{"compound": "antifluorite magnesium germanide", "space_group": "Fm3̄m, no. 225", "method": "PET-OMat-S (machine-learned potential)", "frequency of the lowest Γ-point optical mode (negative values denote imaginary frequencies) [1/cm]": 204.8}
{"compound": "rhombohedral In₆AlAs₄Sb₃", "space_group": "R3m, no. 160", "system": "+2% biaxial strain parallel to (0001), zero out-of-plane strain", "method": "PET-OMat-S (machine-learned potential)", "strain energy E_s [meV atom⁻¹]": 7.918, "average in-plane stress (σ_xx + σ_yy)/2 (tensile > 0) [GPa]": 1.941}
{"compound": "tetragonal bismuth arsenate", "space_group": "I4₁/a, no. 88", "experiment": "volume = 12.58 Å³/atom (diffraction)", "method": "SevenNet-l3i5 (machine-learned potential)", "volume per atom [Å³/atom]": 13}
{"compound": "simple cubic tin", "experiment": "Sn (I41/amd): volume = 27.05 Å³/atom (diffraction)", "method": "PET-OMAD-S (machine-learned potential)", "volume per atom [Å³/atom]": 28}
{"compound": "trigonal Ga₄Te₃S", "space_group": "P3m1, no. 156", "system": "-3% biaxial strain parallel to (0001), zero out-of-plane strain", "method": "PBE+D3", "strain energy E_s [meV atom⁻¹]": 16.27, "average in-plane stress (σ_xx + σ_yy)/2 (tensile > 0) [GPa]": -3.140}
{"compound": "rhombohedral Cd₃ZnS₃Se", "space_group": "R3m, no. 160", "system": "(101̄0) in-plane biaxial strain of +2.4%", "method": "Stillinger-Weber (force field)", "remark": "without LO-TO splitting", "maximum zone-center phonon frequency (no LO-TO splitting) [1/cm]": 402}
{"compound": "orthorhombic Ti₂TaCo₆Al₃", "space_group": "Pmm2, no. 25", "system": "+1.5% biaxial strain parallel to (001), zero out-of-plane strain", "method": "DFT (PBEsol)", "average nearest-neighbor distance [Å]": 2.485, "minimum first-shell coordination distance d_min of Ta [Å]": 2.538, "longest Ta bond length in the first coordination shell [Å]": 2.800}
{"compound": "trigonal SrBi₂O₆", "space_group": "P3̄1m, no. 162", "system": "+3% uniaxial strain parallel to [0001]", "method": "BLYP", "remark": "without LO-TO splitting", "maximum zone-center phonon frequency (no LO-TO splitting) [1/cm]": 492}
{"compound": "tetragonal ReFePdNi₅", "space_group": "P4/mmm, no. 123", "method": "PW91", "D(E) averaged from about 0.2 eV below to about 0.2 eV above E_F [states/eV per atom]": 1.316, "spin polarization near E_F [%]": -32.86, "largest atomic spin magnetic moment [μB]": 3.021}
{"compound": "hexagonal MoReSe₄", "space_group": "P6̄m2, no. 187", "system": "at a pressure of 3 GPa", "method": "r2SCAN+D3(BJ)", "D(E) averaged from about 0.2 eV below to about 0.2 eV above E_F [states/eV per atom]": 0.571}
{"compound": "tetragonal Ti₅Co₁₁", "space_group": "P4mm, no. 99", "system": "(100) in-plane biaxial strain of +1.6%", "method": "DFT (PBEsol)", "net spin moment [μ_B/atom]": 0.4}
{"compound": "wurtzite aluminum nitride", "system": "+2% uniaxial strain parallel to [112̄0]", "method": "MEAM (force field)", "strain energy E_s [meV atom⁻¹]": 1.695, "stress along the uniaxial loading direction (positive for tension) [GPa]": 2.068}